First-principles data

When As2Sb2Te3 (R-3m, rhombohedral) is calculated with r2SCAN+rVV10, the shear modulus (Hill average) is 26.48 GPa, the Young's modulus (Hill average) is 65.72 GPa, the elastic constant C11 is 92.01 GPa, the elastic constant C12 is 30.61 GPa, the elastic constant C13 is 27.36 GPa and the elastic constant C33 is 47.14 GPa.

When Y4RuNi3 (I4/mmm, tetragonal) (I4/mmm ordering, 50% unlike pairs) is calculated with r²SCAN, the volume is 19.2 Å³ per atom.

We ran PBEsol+DMFT on Au6NiBi (P4/mmm, tetragonal) and found that its largest lasting moment of a d shell in the paramagnet is 0.365 μB, its largest instantaneous moment of a d shell is 1.000 μB and its mass enhancement of the quasiparticles is 1.704.

We ran r2SCAN+SOC on Ti4Ga3Al (Pmm2) and found that its formation energy is -0.48 eV per atom.

When ordered Ta0.2Nb0.8 (C2/m, monoclinic) (constrained to the ZrNb4 lattice) is calculated with HSE06, the calculated band gap is 0.00 eV.

We ran GFN1-xTB (tight binding) on Nb (Im-3m) (-1.6% biaxial strain in the (110) plane) and found that its volume is 18.8 Å³ per atom. Measurements on unstrained Nb (Im-3m) find a volume of 18.56 Å³/atom (diffraction).

When TiSi3NbC5 (P3m1, trigonal) (+1% [0001] uniaxial strain, lateral dimensions fixed) is calculated with r²SCAN, the density of states within about 0.2 eV of the Fermi level is 0.290 states/eV per atom, the energy relative to the unstrained cell is 1.329 meV/atom and the uniaxial stress, positive in tension is 3.917 GPa.

We ran PBEsol on ordered Ta0.5Nb0.5W2 (C2/m, monoclinic) and found that its density of states within about 0.2 eV of the Fermi level is 0.370 states/eV per atom.